| Compound | Space group | Case | Functional | Result | lab value |
|---|---|---|---|---|---|
| paratellurite (TeO₂) | - | - | SevenNet-0 (machine-learned potential) | mean atomic volume 15.8 Å³/atom | volume = 14.66 Å³/atom (diffraction) |
| Ti2NbN3 | Immm | +2% biaxial strain in the (100) plane, other dimensions held | PBE | electronic density of states near the Fermi level (within about 0.2 eV) 0.459 states/eV per atom; E_strain 16.05 meV atom⁻¹; half-trace of the in-plane stress tensor (compression negative) 12.49 GPa | - |
| MnCdZn₂O₄ | P3m1, no. 156 | - | PET-OMat-S (machine-learned potential) | incompressibility 108 GPa | - |
| defect chalcopyrite ZnGa2Se4 | I-4 | - | PBEsol | a-axis lattice constant 5.510 angstrom; c 10.89 angstrom; mass density 5.229 g/cc; average distance from each atom to its closest neighbor 2.435 angstrom; smallest first-neighbour distance of gallium 2.432 angstrom; longest center-to-vertex distance in the Ga coordination polyhedron 2.435 angstrom | a = 5.496, c = 10.99 Å (thiogallate), density = 5.21 g/cm³ (defect chalcopyrite, structure assignment uncertain) |
| FeCoNi | Imm2, no. 44 | +0.5% uniaxial strain along [010] | PET-OMat-S (machine-learned potential) | mean atomic volume 11.1 Å³/atom | - |
| monoclinic MnSb₂S₄ | - | +1.5% biaxial strain in the (001) plane, other dimensions held | HSEsol | maximum local spin moment 4.475 μB | - |
| rutile GeO2 | P42/mnm | at 2.5 GPa | PBEsol | a-axis lattice constant 4.406 angstrom; c 2.882 angstrom; mass density 6.211 g/cc; average distance from each atom to its closest neighbor 1.881 angstrom | GeO2 (argutite (tetragonal), P42/mnm) at ambient pressure: a = 4.395, c = 2.852 Å; GeO2 (tetragonal, P42/mnm) at ambient pressure: density = 6.239 g/cm³ (298 K) |
| rock-salt PbSe | Fm-3m | - | GW (G0W0@PBEsol) | theoretical VBM–CBM gap 0.72 eV | band gap = 0.27 eV (halite) |
| quartz (SiO₂) | P3₂21, no. 154 | +1.2% biaxial strain in the (0001) plane | HSE06@PBE | theoretical VBM–CBM gap 7.60 eV | unstrained SiO2 (quartz, P3121): band gap = 9.0 eV (approximate) |
| Sr2Ca2Co3F14 | P-62m | - | r2SCAN | theoretical band gap on the k-point mesh, which may exceed the true gap (0 if below 0.1 eV) 1.23 eV | - |
| Ru₃Ir | Pmm2, no. 25 | +1.5% biaxial strain in the (010) plane, other dimensions held | PBEsol | theoretical VBM–CBM gap 0.00 eV | - |
| Ta₂O₅ | Cmmm, no. 65 | +4.5% biaxial strain in the (001) plane, other dimensions held | PBE | theoretical VBM–CBM gap 2.03 eV | unstrained Ta2O5 (phase not stated): band gap = 4.0 eV |